Calculated properties

- Ba1 I1 O6 Rh1 (#149): PBEsol+DMFT largest persistent d-electron local moment in the paramagnet 0.013 μ_B, highest instantaneous on-site magnetic moment of the d electrons 1.049 μ_B
- Ge1 Mg2 P4 Si1 (#82): r2SCAN+rVV10 hole eff. mass (directional harmonic avg.) 0.357 m0
- Au3 Ga2 Sr1 (#191): HSE06 (remark: without LO-TO splitting) highest phonon wavenumber at q = 0 (without LO–TO splitting) 180 cm^-1
- Pb1 Te4 Zn3 (#215): TM volume 32.2 Å3/atom
- As2 Zn1 (#98): r²SCAN calculated min. direct gap 1.097 eV; vs expt.: As2 Zn1 (P21/c): band gap 0.9 eV (298 K)
- Nb3NiMo4 (P4/mmm): HSEsol lowest zone-center optical phonon frequency (negative if imaginary) 63.35 cm^-1
- Cu1 Zn6 Zr2 (#191): r²SCAN enthalpy of formation -0.17 eV atom⁻¹
- chalcopyrite CuGaS₂ (#122): MS-PBEl calculated band-gap energy 1.01 eV; vs expt.: band gap 2.53 eV
- NaCl-type LaO: TM density of states N(E) averaged over approximately EF ± 0.2 eV 0.494 states/eV per atom, mean carrier speed at the Fermi energy 7.180 10⁵ m/s
- As2 Mo5 P3 (#187), at the lattice parameters of Ta₅As₂P₃: HSE06 density of states N(E) averaged over approximately EF ± 0.2 eV 0.378 states/eV per atom
- hexagonal diamond Si (P63/mmc): SCAN volume 20.1 Å3/atom; vs expt.: Si (Fd-3m): volume 20.02 Å³/atom (diffraction)
- Cs1 Mg1 Na1 Se2 (#119): PBEsol elastic stiffness coefficient c13 11.21 GPa, elastic stiffness coefficient c33 28.90 GPa, elastic stiffness coefficient c44 7.63 GPa, median ħω of optical transitions 5.533 eV, Poisson's ratio (Hill) 0.265, longitudinal wave velocity of the polycrystalline aggregate 3.082 km s⁻¹
- V₂AlC MAX phase: SCAN+rVV10 calculated band-gap energy 0.00 eV; vs expt.: band gap 0 eV (MAX phase, a metal, no gap)
- K2Ca2IBr5 (P1): PBEsol ε∞ (isotropic average) 2.917, orientationally averaged refractive index in the long-wavelength limit 1.708
- Mo2 S8 Ti1 W1 (#187): rVV10 elastic stiffness coefficient c33 55.77 GPa, elastic stiffness coefficient c44 10.51 GPa, Poisson's ratio (Hill) 0.265
- Au1 K5 O2 Se1 (#123): MACE-MPA-0+D3(BJ) (machine-learned potential) volume 27.6 Å3/atom